## CdHgZn$_{2}$Te$_{4}$ [Cm], uniaxial strain ∥ [010]: +3%
GGA-PBE results
longest distance from Cd to its first shell of neighbours: 2.861 Å
mean transverse strain: -0.902 %

## MgP$_{2}$SnS$_{6}$, 2D sheet, ε$_{biax}$ = +0.8% in plane
r²SCAN results
mean electron mass: 0.68 m_e

## tetragonal TiH$_{2}$
GGA-PBEsol results
density of states within about 0.2 eV of the Fermi level: 0.422 states/eV per atom

## GaAlAsSb [R3m]
PET-MAD-S 1.6+D3(BJ) (machine-learned potential) results
bulk modulus: 61 GPa

## ordered Na$_{0.5}$Li$_{0.5}$Cl [Amm2]
PET-OMAD-S (machine-learned potential) results
volume: 20.4 Å³/atom

## GeHfO$_{4}$ [P$\bar{4}$2$_{1}$m]
GGA-PBE results
lowest optical phonon at the zone centre (negative if imaginary): 92.32 cm⁻¹

## ZnO [F-43m], +1.5% biaxial strain in the (111) plane
rigid-ion Morse (force field) results
remark: without LO-TO splitting
top optical phonon: 452 cm-1
measured: ZnO (P63mc): highest zone-centre phonon 552 cm⁻¹ (the silent B1 mode, at 10 K, by inelastic neutron scattering, on a single crystal)

## 2H-NbSe$_{2}$ [P6$_{3}$/mmc]
rVV10 results
bulk modulus: 46 GPa
measured: bulk modulus 41 GPa